We ran LDA on NbMo3N4 in C2/m (+1% biaxial strain in the (010) plane) and found that its density of states within about 0.4 eV of the Fermi energy is 0.454 states/eV per atom.
We ran PBE on Ir11Ni in P-6m2 (+2.4% uniaxial strain along [1-100]) and found that its density of states within about 0.4 eV of the Fermi energy is 1.337 states/eV per atom and its stress along the uniaxial loading direction (positive for tension) is 10.27 GPa.
When Hf$_3$CN$_2$ in C2/m, monoclinic (-3% biaxial strain in the (001) plane) is calculated with AM05, the density of states within about 0.4 eV of the Fermi energy is 0.236 states/eV per atom, the ΔE vs. the undeformed cell is 45.33 meV/atom and the direction-averaged in-plane stress σ$_{ip}$ (positive for tension) is -22.19 GPa.
When ordered Sb$_2$Te$_{0.5}$Se$_{0.5}$ in P-3m1, trigonal (+0.75% uniaxial strain along [0001]) is calculated with PBEsol (remark: doubtful), the density of states within about 0.4 eV of the Fermi energy is 0.440 states/eV per atom.
When Mo3ReS8 in P-6m2 (+2.4% (0001) biaxial strain) is calculated with GFN1-xTB (tight binding) (remark: doubtful: it relaxed to a cell whose proportions differ from the given one's by over 8%), the density of states within about 0.4 eV of the Fermi energy is 0.201 states/eV per atom, the ΔE vs. the undeformed cell is 11.93 meV/atom and the direction-averaged in-plane stress σ$_{ip}$ (positive for tension) is 4.305 GPa.
When Y166 in P6/mmm, No. 191 is calculated with PW91, the density of states within about 0.4 eV of the Fermi energy is 0.597 states/eV per atom, the spin polarization around the Fermi energy is -17.86 % and the largest local magnetic moment (spin contribution) is 2.321 Bohr magnetons. In the lab, it shows an ordered moment of 1.95 μB (single crystal, for Mn, 1.5 K, single-crystal neutron diffraction).
We ran LAK on Mg$_{10}$TlGa in C2, monoclinic (-4.5% biaxial strain in the (001) plane) and found that its density of states within about 0.4 eV of the Fermi energy is 0.344 states/eV per atom and its direction-averaged in-plane stress σ$_{ip}$ (positive for tension) is -2.818 GPa.
We ran PBE on Mg$_{10}$Al$_3$Cd in Cm, monoclinic and found that its density of states within about 0.4 eV of the Fermi energy is 0.396 states/eV per atom.
We ran r²SCAN on YScV$_2$Si$_4$S$_4$ in I4mm, tetragonal (+2.4% biaxial strain in the (001) plane) and found that its density of states within about 0.4 eV of the Fermi energy is 0.443 states/eV per atom, its ΔE vs. the undeformed cell is 13.23 meV/atom and its direction-averaged in-plane stress σ$_{ip}$ (positive for tension) is 5.438 GPa.
We ran optB88-vdW on YBa$_2$Cu$_3$O$_7$ in Pmmm, orthorhombic (remark: doubtful) and found that its density of states within about 0.4 eV of the Fermi energy is 0.297 states/eV per atom.
When HfVSSe$_3$ in P3m1, trigonal is calculated with PBE+D3(BJ), the density of states within about 0.4 eV of the Fermi energy is 0.435 states/eV per atom, the spin polarization around the Fermi energy is 57.20 % and the largest local magnetic moment (spin contribution) is 1.152 Bohr magnetons.
We ran PBEsol on Zr$_3$Si in P4$_2$/n, tetragonal (on the lattice of Ta3Si) and found that its density of states within about 0.4 eV of the Fermi energy is 0.808 states/eV per atom.